Nb4MoRh5 in Pmmm, #47 by r²SCAN => bulk modulus B0 245 GPa
farringtonite-type cobalt phosphate in P2_1/c, #14 by r²SCAN+U => bulk modulus B0 87 GPa; vs measured: bulk modulus = 75 GPa (farringtonite-type monoclinic, 300 K, high-pressure powder XRD)
LaYSc3 in C2/m, #12 by r²SCAN => bulk modulus B0 43 GPa
Ti3RhAl2N in Fd-3m, #227 by r²SCAN => bulk modulus B0 185 GPa
strontium zinc oxysulfide in Pnma, #62 by r²SCAN => bulk modulus B0 66 GPa
V3WTe7Se in R3m by r²SCAN+rVV10 => bulk modulus B0 38 GPa
Ba2Ni(BO3)2 in C2/m, #12 by r²SCAN+U => bulk modulus B0 98 GPa
GdAu2In in Fm-3m, #225 by r²SCAN => bulk modulus B0 97 GPa
Au2RhIn in P4/mmm by r²SCAN => bulk modulus B0 161 GPa
Zr8N5 in P-4m2, #115 by r²SCAN => bulk modulus B0 193 GPa
Y2Ru3PtSi4 in P-4m2 by r²SCAN => bulk modulus B0 165 GPa
Fe3Ge4 in C2/m, #12 by r²SCAN => bulk modulus B0 108 GPa
Hf3TiSe8 in R-3m by r²SCAN+rVV10 => bulk modulus B0 34 GPa
Cu2MnO5 in P-1, #2 by r²SCAN+U => bulk modulus B0 80 GPa
cesium chromium triiodide in Pbcn, #60 by r²SCAN+U+rVV10 => bulk modulus B0 15 GPa
TaNi2Te2 in Pnma, #62 by r²SCAN+rVV10 => bulk modulus B0 54 GPa
Mg2TaIr3 in Cmmm, #65 by r²SCAN => bulk modulus B0 192 GPa
mcbirneyite (copper(II) orthovanadate) by r²SCAN => bulk modulus B0 66 GPa; vs measured: bulk modulus = 52 GPa (high-pressure synchrotron X-ray diffraction)
NaCl-type dysprosium antimonide by r²SCAN+rVV10 => bulk modulus B0 68 GPa
HfSn(BO3)2 in R-3 by r²SCAN => bulk modulus B0 116 GPa
Y2MgGa2 in P4/mbm, #127 by r²SCAN => bulk modulus B0 67 GPa
zinc orthoarsenite in Pbam, #55 by r²SCAN => bulk modulus B0 54 GPa
Ba2CaGa2P4 in C2/m, #12 by r²SCAN+rVV10 => bulk modulus B0 51 GPa
Nb2Te2Se in C2/m by r²SCAN => bulk modulus B0 51 GPa